{"compound": "RbKNpBr6", "space_group": "P-31c", "method": "r²SCAN+rVV10 shifted to the HSE06 gap", "static index of refraction (electronic only)": 1.71, "optical permittivity ε_opt": 2.93, "refractive index at 589 nm": 1.75, "static electronic birefringence": 0.006, "birefringence (λ = 589 nm)": 0.005, "Abbe value": 22}
{"compound": "monoclinic LaBiO3", "space_group": "No. 14", "method": "r²SCAN shifted to the HSE06 gap", "static index of refraction (electronic only)": 2.26, "optical permittivity ε_opt": 5.09, "refractive index at 589 nm": 2.35, "static electronic birefringence": 0.143, "birefringence (λ = 589 nm)": 0.169, "Abbe value": 17}
{"compound": "monoclinic HgS2O7", "space_group": "No. 14", "method": "r²SCAN shifted to the HSE06 gap", "static index of refraction (electronic only)": 1.68, "optical permittivity ε_opt": 2.83, "refractive index at 589 nm": 1.70, "static electronic birefringence": 0.017, "birefringence (λ = 589 nm)": 0.018, "Abbe value": 47}
{"compound": "triclinic C20H14I2N4O2", "space_group": "No. 2", "method": "r²SCAN+rVV10 shifted to the HSE06 gap", "static index of refraction (electronic only)": 2.01, "optical permittivity ε_opt": 4.04, "refractive index at 589 nm": 2.15, "static electronic birefringence": 0.964, "birefringence (λ = 589 nm)": 1.230, "optical absorption edge at 1 μm⁻¹ (direct transitions only) [eV]": 3.45}
{"compound": "MgVSiO5", "space_group": "Cc", "method": "r²SCAN+U shifted to the HSE06 gap", "static index of refraction (electronic only)": 1.92, "optical permittivity ε_opt": 3.68, "refractive index at 589 nm": 1.97, "static electronic birefringence": 0.193, "birefringence (λ = 589 nm)": 0.219, "Abbe value": 26}
{"compound": "trigonal K2Bi2Al2O7", "space_group": "No. 164", "method": "r²SCAN shifted to the HSE06 gap", "static index of refraction (electronic only)": 1.80, "optical permittivity ε_opt": 3.24, "refractive index at 589 nm": 1.84, "static electronic birefringence": 0.034, "birefringence (λ = 589 nm)": 0.043, "Abbe value": 25}
{"compound": "GaTa(PO4)2(SO4)", "space_group": "Cc", "method": "r²SCAN shifted to the HSE06 gap", "static index of refraction (electronic only)": 1.68, "optical permittivity ε_opt": 2.82, "refractive index at 589 nm": 1.70, "static electronic birefringence": 0.026, "birefringence (λ = 589 nm)": 0.030, "Abbe value": 40}
{"compound": "rhombohedral Tl2PbMnBr6", "space_group": "No. 148", "method": "r²SCAN+U+rVV10 shifted to the HSE06 gap", "static index of refraction (electronic only)": 2.13, "optical permittivity ε_opt": 4.54, "refractive index at 589 nm": 2.23, "static electronic birefringence": 0.076, "birefringence (λ = 589 nm)": 0.088, "Abbe value": 16}
{"compound": "tetragonal CsAuI2Cl", "space_group": "No. 139", "method": "r²SCAN+rVV10 shifted to the HSE06 gap", "static index of refraction (electronic only)": 3.33, "optical permittivity ε_opt": 11.1, "static electronic birefringence": 1.794, "birefringence (λ = 589 nm)": 1.260, "optical absorption edge at 1 μm⁻¹ (direct transitions only) [eV]": 0.85, "calculated optical absorption onset relative to E_g [eV]": 0.03}
{"compound": "monoclinic C14H8Cl4K2O5", "space_group": "No. 15", "method": "r²SCAN+rVV10 shifted to the HSE06 gap", "static index of refraction (electronic only)": 1.76, "optical permittivity ε_opt": 3.09, "refractive index at 589 nm": 1.80, "static electronic birefringence": 0.235, "birefringence (λ = 589 nm)": 0.266, "Abbe value": 25}
{"compound": "triclinic GeSbF5", "space_group": "No. 1", "method": "r²SCAN+rVV10 shifted to the HSE06 gap", "static index of refraction (electronic only)": 1.69, "optical permittivity ε_opt": 2.87, "refractive index at 589 nm": 1.72, "static electronic birefringence": 0.075, "birefringence (λ = 589 nm)": 0.085, "Abbe value": 33}
{"compound": "monoclinic K2UBr2Cl4", "space_group": "No. 12", "method": "r²SCAN+U shifted to the HSE06 gap", "static index of refraction (electronic only)": 1.68, "optical permittivity ε_opt": 2.83, "refractive index at 589 nm": 1.71, "static electronic birefringence": 0.028, "birefringence (λ = 589 nm)": 0.032, "Abbe value": 33}
{"compound": "rhombohedral NaAg2CeBr6", "space_group": "No. 146", "method": "r²SCAN+U shifted to the HSE06 gap", "static index of refraction (electronic only)": 1.88, "optical permittivity ε_opt": 3.52, "refractive index at 589 nm": 1.92, "static electronic birefringence": 0.004, "birefringence (λ = 589 nm)": 0.005, "Abbe value": 28}
{"compound": "cubic Cs2KCrH6", "space_group": "No. 225", "method": "r²SCAN shifted to the HSE06 gap", "static index of refraction (electronic only)": 1.74, "optical permittivity ε_opt": 3.03, "refractive index at 589 nm": 1.78, "Abbe value": 30, "optical absorption edge at 1 μm⁻¹ (direct transitions only) [eV]": 5.36, "calculated optical absorption onset relative to E_g [eV]": 0.54}
{"compound": "monoclinic C13H13NO2", "space_group": "No. 9", "method": "r²SCAN+rVV10 shifted to the HSE06 gap", "static index of refraction (electronic only)": 1.75, "optical permittivity ε_opt": 3.06, "refractive index at 589 nm": 1.78, "static electronic birefringence": 0.195, "birefringence (λ = 589 nm)": 0.222, "Abbe value": 29}
{"compound": "orthorhombic CsBrF2", "space_group": "No. 62", "method": "r²SCAN shifted to the HSE06 gap", "static index of refraction (electronic only)": 1.58, "optical permittivity ε_opt": 2.49, "refractive index at 589 nm": 1.60, "static electronic birefringence": 0.173, "birefringence (λ = 589 nm)": 0.188, "Abbe value": 42}
{"compound": "rhombohedral CrF3·9H2O", "space_group": "No. 146", "method": "r²SCAN+U+rVV10 shifted to the HSE06 gap", "static index of refraction (electronic only)": 1.43, "optical permittivity ε_opt": 2.04, "refractive index at 589 nm": 1.44, "static electronic birefringence": 0.009, "birefringence (λ = 589 nm)": 0.010, "Abbe value": 76}
{"compound": "Mg14ZnCoO16", "space_group": "Pmmm", "method": "r²SCAN+U shifted to the HSE06 gap", "static index of refraction (electronic only)": 1.72, "optical permittivity ε_opt": 2.97, "refractive index at 589 nm": 1.74, "static electronic birefringence": 0.011, "birefringence (λ = 589 nm)": 0.013, "Abbe value": 60}
{"compound": "tetragonal Ba5Gd8Zn4O21", "space_group": "No. 87", "method": "r²SCAN shifted to the HSE06 gap", "static index of refraction (electronic only)": 2.01, "optical permittivity ε_opt": 4.05, "refractive index at 589 nm": 2.05, "static electronic birefringence": 0.014, "birefringence (λ = 589 nm)": 0.015, "Abbe value": 39}
{"compound": "rhombohedral CdSe", "space_group": "No. 160", "experiment": "CdSe (P63mc): refractive index = 2.56 (low-intensity index), electronic permittivity = 6.2, size of the birefringence = 0.019 (single crystal, positive (ne > no))", "method": "r²SCAN+rVV10 shifted to the HSE06 gap", "static index of refraction (electronic only)": 2.47, "optical permittivity ε_opt": 6.12, "refractive index at 589 nm": 2.67, "static electronic birefringence": 0.006, "birefringence (λ = 589 nm)": 0.020, "optical absorption edge at 1 μm⁻¹ (direct transitions only) [eV]": 1.59}
{"compound": "KNbOBr2Cl2", "space_group": "C2", "method": "r²SCAN+rVV10 shifted to the HSE06 gap", "static index of refraction (electronic only)": 2.02, "optical permittivity ε_opt": 4.09, "refractive index at 589 nm": 2.13, "static electronic birefringence": 0.211, "birefringence (λ = 589 nm)": 0.296, "Abbe value": 11}
{"compound": "NaTcCl5", "space_group": "C2/c", "method": "r²SCAN+rVV10 shifted to the HSE06 gap", "static index of refraction (electronic only)": 2.09, "optical permittivity ε_opt": 4.37, "refractive index at 589 nm": 2.27, "static electronic birefringence": 0.024, "birefringence (λ = 589 nm)": 0.074, "optical absorption edge at 1 μm⁻¹ (direct transitions only) [eV]": 2.48}
{"compound": "trigonal RbSrSbCl6", "space_group": "No. 149", "method": "r²SCAN+rVV10 shifted to the HSE06 gap", "static index of refraction (electronic only)": 1.79, "optical permittivity ε_opt": 3.20, "refractive index at 589 nm": 1.85, "static electronic birefringence": 0.022, "birefringence (λ = 589 nm)": 0.026, "Abbe value": 19}
{"compound": "ZnCl2·3H2O", "space_group": "P-1", "method": "r²SCAN+rVV10 shifted to the HSE06 gap", "static index of refraction (electronic only)": 1.59, "optical permittivity ε_opt": 2.54, "refractive index at 589 nm": 1.61, "static electronic birefringence": 0.042, "birefringence (λ = 589 nm)": 0.044, "Abbe value": 52}
{"compound": "cubic NaSrIrH6", "space_group": "No. 216", "method": "r²SCAN shifted to the HSE06 gap", "static index of refraction (electronic only)": 1.90, "optical permittivity ε_opt": 3.60, "refractive index at 589 nm": 1.94, "Abbe value": 32, "optical absorption edge at 1 μm⁻¹ (direct transitions only) [eV]": 5.15, "calculated optical absorption onset relative to E_g [eV]": 0.40}
{"compound": "AlCrIrO6", "space_group": "P42nm", "method": "r²SCAN+U shifted to the HSE06 gap", "static index of refraction (electronic only)": 4.16, "optical permittivity ε_opt": 17.3, "refractive index at 589 nm": 1.36, "static electronic birefringence": 0.103, "birefringence (λ = 589 nm)": 0.695, "optical absorption edge at 1 μm⁻¹ (direct transitions only) [eV]": 0.81}
{"compound": "RbTl2TaF8", "space_group": "P2/m", "method": "r²SCAN shifted to the HSE06 gap", "static index of refraction (electronic only)": 1.59, "optical permittivity ε_opt": 2.54, "refractive index at 589 nm": 1.62, "static electronic birefringence": 0.048, "birefringence (λ = 589 nm)": 0.052, "Abbe value": 32}
{"compound": "C9H24Al2N2", "space_group": "P2/c", "method": "r²SCAN+rVV10 shifted to the HSE06 gap", "static index of refraction (electronic only)": 1.60, "optical permittivity ε_opt": 2.56, "refractive index at 589 nm": 1.62, "static electronic birefringence": 0.011, "birefringence (λ = 589 nm)": 0.012, "Abbe value": 53}
{"compound": "18H-SiC", "experiment": "SiC (6-layer polytype, P63mc): size of the birefringence = 0.043 (at 589 nm, Thibault's sodium-light value); SiC (phase not stated): electronic permittivity = 6.7 (approximate); SiC (wurtzite, P63mc): refractive index = 2.648 (at 589.5 nm)", "method": "r²SCAN shifted to the HSE06 gap", "static index of refraction (electronic only)": 2.50, "optical permittivity ε_opt": 6.25, "refractive index at 589 nm": 2.57, "static electronic birefringence": 0.040, "birefringence (λ = 589 nm)": 0.048, "Abbe value": 31}
{"compound": "orthorhombic LaBiAl2O6", "space_group": "No. 44", "method": "r²SCAN shifted to the HSE06 gap", "static index of refraction (electronic only)": 2.16, "optical permittivity ε_opt": 4.66, "refractive index at 589 nm": 2.21, "static electronic birefringence": 0.025, "birefringence (λ = 589 nm)": 0.029, "Abbe value": 32}
{"compound": "orthorhombic SnO", "space_group": "No. 64", "experiment": "SnO (P4/nmm): refractive index = 2.78 (at 589 nm)", "method": "r²SCAN+rVV10 shifted to the HSE06 gap", "static index of refraction (electronic only)": 2.62, "optical permittivity ε_opt": 6.85, "refractive index at 589 nm": 2.93, "static electronic birefringence": 0.292, "birefringence (λ = 589 nm)": 0.495, "optical absorption edge at 1 μm⁻¹ (direct transitions only) [eV]": 2.50}
{"compound": "cubic Rb3TeF", "space_group": "No. 221", "method": "r²SCAN+rVV10 shifted to the HSE06 gap", "static index of refraction (electronic only)": 1.91, "optical permittivity ε_opt": 3.65, "refractive index at 589 nm": 2.01, "Abbe value": 12, "optical absorption edge at 1 μm⁻¹ (direct transitions only) [eV]": 3.18, "calculated optical absorption onset relative to E_g [eV]": 0.02}